{"compound": "RuCr4V5", "space_group": "P4/mmm", "method": "r2SCAN", "volume [Å³/atom]": 13}
{"compound": "InAu3Cu", "space_group": "Pmmn", "method": "r2SCAN", "volume [Å³/atom]": 18}
{"compound": "NbTi5C3", "space_group": "C2/m", "method": "r2SCAN", "volume [Å³/atom]": 13}
{"compound": "RuKCs2O4", "space_group": "I-4", "method": "r2SCAN", "volume [Å³/atom]": 22}
{"compound": "LaSF", "space_group": "P-6m2", "method": "r2SCAN", "volume [Å³/atom]": 20, "expt.": "LaSF (P4/nmm): volume 18.96 Å³/atom (diffraction)"}
{"compound": "Co2YB2", "space_group": "C2/c", "method": "r2SCAN", "volume [Å³/atom]": 12, "expt.": "Co2YB2 (I4/mmm): volume 11.84 Å³/atom (diffraction)"}
{"compound": "BaSbTeO6", "space_group": "P312", "method": "r2SCAN", "volume [Å³/atom]": 16}
{"compound": "C5H9FN2O3", "space_group": "P212121", "method": "r2SCAN+rVV10", "volume [Å³/atom]": 9, "expt.": "volume 9.29 Å³/atom (143 K, diffraction)"}
{"compound": "TiP2S6", "space_group": "Fdd2", "method": "r2SCAN", "volume [Å³/atom]": 26, "expt.": "volume 24.13 Å³/atom (diffraction)"}
{"compound": "AgBiSBr2", "space_group": "Cmcm", "method": "r2SCAN+rVV10", "volume [Å³/atom]": 26}
{"compound": "Cu2Au2Zn", "space_group": "C2/m", "method": "r2SCAN", "volume [Å³/atom]": 14}
{"compound": "MgCaBaTe3", "space_group": "Cmcm", "method": "r2SCAN+rVV10", "volume [Å³/atom]": 34}
{"compound": "CsPbHgBr5", "space_group": "C2/c", "method": "r2SCAN+rVV10", "volume [Å³/atom]": 39}
{"compound": "C13H19NO6", "space_group": "P21", "method": "r2SCAN+rVV10", "volume [Å³/atom]": 9}
{"compound": "Pt2Sr3Ge4", "space_group": "C2/m", "method": "r2SCAN", "volume [Å³/atom]": 24}
{"compound": "CaTl2KCl5", "space_group": "Cmc21", "method": "r2SCAN+rVV10", "volume [Å³/atom]": 31}
{"compound": "Ir2Rh4Ti7B8", "space_group": "Pm", "method": "r2SCAN", "volume [Å³/atom]": 11}
{"compound": "GaBa4Sb4", "space_group": "P42/nmc", "method": "r2SCAN+rVV10", "volume [Å³/atom]": 39}
{"compound": "Ga6PuPa", "space_group": "P-6m2", "method": "r2SCAN", "volume [Å³/atom]": 19}
{"compound": "FeMgSc4", "space_group": "F-43m", "method": "r2SCAN", "volume [Å³/atom]": 22}
{"compound": "Pt5MgGe", "space_group": "P4/mmm", "method": "r2SCAN", "volume [Å³/atom]": 16}
{"compound": "U3CrLi4S8", "space_group": "C2/m", "method": "r2SCAN", "volume [Å³/atom]": 20}
{"compound": "TlRbGeSeS2", "space_group": "C2/m", "method": "r2SCAN+rVV10", "volume [Å³/atom]": 29}
{"compound": "LiRbSeCl6", "space_group": "P312", "method": "r2SCAN+rVV10", "volume [Å³/atom]": 29}
{"compound": "Sc3LaS6", "space_group": "P21/m", "method": "r2SCAN", "volume [Å³/atom]": 21}
{"compound": "C12H20ClN5", "space_group": "P-1", "method": "r2SCAN+rVV10", "volume [Å³/atom]": 8}
{"compound": "LaRuAl5", "space_group": "P4/mmm", "method": "r2SCAN", "volume [Å³/atom]": 19}
{"compound": "BiSb7", "space_group": "Pm", "method": "r2SCAN+rVV10", "volume [Å³/atom]": 31}
{"compound": "Bi5Ga3Cl12", "space_group": "R-3c", "method": "r2SCAN+rVV10", "volume [Å³/atom]": 30, "expt.": "Bi5Ga3Cl12 (R3c): volume 30.19 Å³/atom (diffraction)"}
{"compound": "Ni6Zr3Ge5", "space_group": "Pmmn", "method": "r2SCAN", "volume [Å³/atom]": 14}
{"compound": "PmO(OH)", "space_group": "P21/m", "method": "r2SCAN", "volume [Å³/atom]": 12}
{"compound": "PdCaGeO5", "space_group": "C2/c", "method": "r2SCAN", "volume [Å³/atom]": 12}